Simulation summary

PBEsol run on Mo4GeC2P (P-6m2) finished: calculated band-gap energy = 0.00 eV
AM05 run on Lu5CSe4 (#79), same cell size and shape as La5CSe4 finished: calculated band-gap energy = 0.00 eV
DD-PBE0 run on NiAs-type baria (#194), at a pressure of 12 GPa finished: calculated band-gap energy = 4.08 eV [measured: BaO (Fm-3m) at ambient pressure: band gap = 4.2 eV (single crystal)]
PBEsol run on ordered Ba0.75Ca0.25TaIr (#107), uniaxial [100] strain of +2.4%, laterally clamped finished: calculated band-gap energy = 0.00 eV
HSE06 run on CaLaBiZrO6 (#146), same cell size and shape as SrLaBiZrO6 finished: calculated band-gap energy = 4.73 eV
r²SCAN+rVV10 run on LaNi (#63) finished: calculated band-gap energy = 0.00 eV [measured: band gap = 0 eV (a metal, no gap)]
MS1 run on Mg4LaGa3 (P4/mmm) finished: calculated band-gap energy = 0.00 eV
PBEsol run on In6AlSb7 (R3m), -0.75% uniaxial strain along [1-100] finished: calculated band-gap energy = 0.00 eV
LDA run on TaNi (#62) finished: calculated band-gap energy = 0.00 eV
LDA run on C22H18Cl2N2Pd (P-1), at 2 GPa finished: calculated band-gap energy = 2.37 eV
HISS run on AgSb2Br12 (P-1), +2.4% biaxial strain in the (001) plane finished: calculated band-gap energy = 0.00 eV
HISS run on Mg2MnPN4 (Fmm2) finished: calculated band-gap energy = 1.63 eV
optPBE-vdW run on Ba2PbMnO6 (#164), FM configuration finished: calculated band-gap energy = 0.70 eV
vdW-DF2 run on SnPdTe3Se (#156), (0001)-plane biaxial strain: +1.5%, cell clamped out of plane finished: calculated band-gap energy = 0.00 eV
MN12-L run on Ti4O5 (#87), ε_[001] = +3%, uniaxial finished: calculated band-gap energy = 0.00 eV
LAK run on AgBi3S5 (#12), +3% (100) biaxial strain finished: calculated band-gap energy = 0.84 eV [measured: unstrained AgBi3S5 (C2/m): band gap = 0.6 eV (polycrystal, 295 K, diffuse reflectance absorption edge)]